GaAl3N4 (P3m1, #156)
functional: vdW-DF-cx
atomic volume: 10.9 A^3/atom

Hg5Se4Te (I-4m2)
functional: revPBE+D3(BJ)
remark: without LO-TO splitting
maximum zone-center phonon frequency (no LO-TO splitting): 170 cm^-1

Zn2Al5 (C2/m, #12), -1.5% equibiaxial strain in (001)
functional: r2SCAN
longest Al bond length in the first coordination shell: 2.839 Å
out-of-plane strain normal to (001): 1.641 %

hcp Y (P63/mmc)
functional: PBE
lowest optical phonon frequency at Γ (imaginary shown as negative): 88.34 cm^-1

CuCd4As3 (P-6m2, #187)
functional: PET-OMat-S (machine-learned potential)
atomic volume: 23.0 A^3/atom

lead zirconate (PbZrO3) (Amm2, #38)
functional: PBE
me*: 0.36 m_0

Sn2SiGeO8 (Pmmm)
functional: MACE-MPA-0 (machine-learned potential)
B0: 193 GPa

Ca2PdO2Cl2 (I4/mmm), on the lattice of Ca2CuO2Cl2
functional: PBEsol
remark: doubtful
DOS within ~0.2 eV of EF: 0.219 states/eV per atom

LiLaZn4Ge4 (P4mm, #99)
functional: PBEsol
formation energy from the elements: -0.29 eV atom⁻¹

Sn4S7Se (R3m)
functional: HSE06@PBE
calculated energy gap: 1.71 eV

LiSbSe2 (I41/amd, #141)
functional: HSEsol
calculated energy gap: 0.00 eV

Mn4SeTe3 (Pmm2, #25), +1.8% shear deformation between [100] and [001]
functional: vdW-DF-cx
total magnetic moment per atom: 0.00 μB per atom

NbSI2, sheet
functional: r2SCAN
remark: doubtful
me*: 0.33 m_0

PbCdSTe (P4/mmm), at 2 GPa
functional: revPBE
calculated energy gap: 0.00 eV

ilmenite magnesium titanate
functional: HSE06
calculated energy gap: 5.13 eV
lab value: band gap = 3.7 eV (298 K)

tantalum phosphide (TaP) (P-6m2, #187)
functional: PBE
remark: without LO-TO splitting
maximum zone-center phonon frequency (no LO-TO splitting): 359 cm^-1
lab value: TaP (I41md): highest zone-centre phonon = 411 cm⁻¹ (single crystal, Raman at room temperature)

W2Mo2Se3STe4, 2D slab, biaxially strained in plane by +1%
functional: HSE06@PBE
remark: doubtful
VBM depth below vacuum: 5.66 eV

NaZnHBr2 (Pmmm)
functional: LDA
formation energy from the elements: -1.03 eV atom⁻¹

Sc6GaC2Bi (P4/mmm, #123)
functional: PBEsol
atomic volume: 17.9 A^3/atom

Ni (Im-3m)
functional: r2SCAN
DOS within ~0.2 eV of EF: 1.409 states/eV per atom
mean magnitude of the group velocity on the Fermi surface: 3.095 10⁵ m/s
spin polarisation near the Fermi level: -79.23 %
largest atomic spin magnetic moment: 0.689 Bohr magnetons
lab value: Ni (Fm-3m): ordered moment = 0.6 μB (for Ni, reduced to saturation at 0 K)

germanium monosulfide (GeS) (R3m, #160)
functional: PBEsol
density ρ: 4.527 g/cm³
mean NN distance: 2.560 Å
unit-cell parameter a: 3.757 Å
c lattice constant: 9.422 Å
average of the 6 shortest interatomic distances from the S site: 2.684 Å
lab value: GeS (amorphous): density = 3.31 g/cm³ (freshly precipitated powder)

arsenic triiodide (AsI3) (R-3, #148), +2% uniaxial deformation along [1-100]
functional: r2SCAN+D3(BJ)
remark: doubtful
direction-averaged hole mass mh (harmonic mean): 1.551 m_0

NaAsSe2 (R-3m, #166)
functional: PBE
atomic volume: 23.9 A^3/atom
lab value: NaAsSe2 (Pc): volume = 25.47 Å³/atom (100 K, diffraction)

MnNi3Al2 (P4/mmm, #123)
functional: PBEsol
unit-cell parameter a: 2.883 Å
c lattice constant: 8.483 Å
density ρ: 6.712 g/cm³
mean NN distance: 2.476 Å

Fe2PdNi (P4/mmm, #123), +3% biaxial strain parallel to (001), zero out-of-plane strain
functional: vdW-DF-C09
remark: doubtful
mean magnitude of the group velocity on the Fermi surface: 4.473 10⁵ m/s

PtAgCuAl (Pmmm, #47), +1.6% uniaxial deformation along [010]
functional: EAM (force field)
remark: doubtful: it relaxed to a cell whose proportions differ from the given one's by over 8%
elastic strain energy: 1.103 meV atom⁻¹
uniaxial stress (tension positive): 1.521 GPa

Ru3Ni3P4 (Pmm2, #25), +1.6% strain along [001], no Poisson relaxation
functional: PBE
mean NN distance: 2.271 Å
min. P–1NN distance: 2.208 Å
longest P bond length in the first coordination shell: 2.593 Å

MgScAlO4 (R3m, #160), +0.5% equibiaxial strain in (0001)
functional: PBE
total (electronic + ionic) dielectric constant: 13.9

Hf3ZrO8 (P1, #1), +1.5% equibiaxial strain in (001)
functional: SCAN
me*: 2.31 m_0

tetragonal lead titanate
functional: GW (G₀W₀@LDA)
calculated direct gap Eg,dir: 4.316 eV

Mg2CdGeO4 (P4mm, #99)
functional: rev-vdW-DF2
calculated energy gap: 0.40 eV

Pr5Ni6In11 (Cmmm)
functional: PBE
unit-cell parameter a: 14.73 Å
length of lattice vector b: 14.73 Å
c lattice constant: 4.441 Å
lab value: a = 14.579, b = 14.579, c = 4.4 Å (diffraction, on the paper's own axes)